r2SCAN+rVV10 run on GeV2O7 (C2/m) finished: cell volume per atom = 10.7 Å³/atom
r²SCAN run on TlTm3V4O16 (P-4m2) finished: cell volume per atom = 12.9 Å³/atom
r2SCAN+rVV10 run on CsGaO2 (I-42d) finished: cell volume per atom = 17.5 Å³/atom
r2SCAN+rVV10 run on InBrF2 (Cc, No. 9) finished: cell volume per atom = 18.5 Å³/atom
r²SCAN run on Bi2MgO6 (P-31m) finished: cell volume per atom = 12.9 Å³/atom
r²SCAN run on TaNi4Be (P4/nmm, No. 129) finished: cell volume per atom = 10.9 Å³/atom
r²SCAN run on Dy2MgHfO6 (P21/c, No. 14) finished: cell volume per atom = 12.0 Å³/atom
r²SCAN run on Ta2Ni4Ir3Al6 (R3m, No. 160) finished: cell volume per atom = 14.0 Å³/atom
r2SCAN+rVV10 run on LiMgBeInTe4 (I-4, No. 82) finished: cell volume per atom = 29.9 Å³/atom
r²SCAN run on MgScReN4 (Pnma, No. 62) finished: cell volume per atom = 12.7 Å³/atom
GGA-PBEsol run on LaPrHo2Sb2Se2 (I4/mmm) finished: cell volume per atom = 27.7 Å³/atom
GGA-PBEsol run on silicon(IV) sulfide (P42/nmc, No. 137) finished: cell volume per atom = 21.3 Å³/atom; vs expt.: SiS2 (I-42d): volume 21.34 Å³/atom (diffraction)
r2SCAN+rVV10 run on LaAlN2 (Pmmn, No. 59), spin-unpolarized finished: cell volume per atom = 13.1 Å³/atom
r²SCAN run on Y2Ir6Si (Fm-3m, No. 225) finished: cell volume per atom = 16.7 Å³/atom
r²SCAN run on Ni2RhSi6 (Immm, No. 71) finished: cell volume per atom = 13.6 Å³/atom
r²SCAN run on TiFeCo2 (P4/mmm, No. 123), spin-unpolarized finished: cell volume per atom = 11.2 Å³/atom